formula; space group; case; method; remark; highest zone-center phonon [cm⁻¹]; experiment
hexagonal Al1 Ga1 In2 S6; P-6m2; -; PBEsol; without LO-TO splitting; 443; -
cubic cobaltosic oxide; -; (001) biaxial strain, ε = +1.5%; PBE; "doubtful; without LO-TO splitting"; 603; Co3O4 (Fd-3m): highest zone-centre phonon 690 cm⁻¹ (roughly, at room temperature, by Raman scattering, on a polycrystal)
tetragonal Al2 Cu1 Ru1; P4/mmm; (100) biaxial strain, ε = -3%; PBEsol; without LO-TO splitting; 455; -
zinc-blende gallium(III) antimonide; F-43m; (001) biaxial strain, ε = +3%; SevenNet-0 (machine-learned potential); without LO-TO splitting; 176; GaSb (F-43m): highest zone-centre phonon 226 cm⁻¹ (by Raman scattering, on a bulk sample)
hexagonal Br3 Ca2 I1; P-6m2; -; SevenNet-0 (machine-learned potential); without LO-TO splitting; 205; -
SC16 GaAs; Pa-3; at 2 GPa; GFN1-xTB (tight binding); without LO-TO splitting; 237; GaAs (F-43m) at ambient pressure: highest zone-centre phonon 267.5 cm⁻¹ (zone-centre TO phonon)
orthorhombic Al5 As2 P2 Sb1; Imm2; -; r2SCAN; without LO-TO splitting; 435; -
tetragonal Ca1 La1 Sn6; P4/mmm; -; PET-OMAD-S (machine-learned potential); without LO-TO splitting; 169; -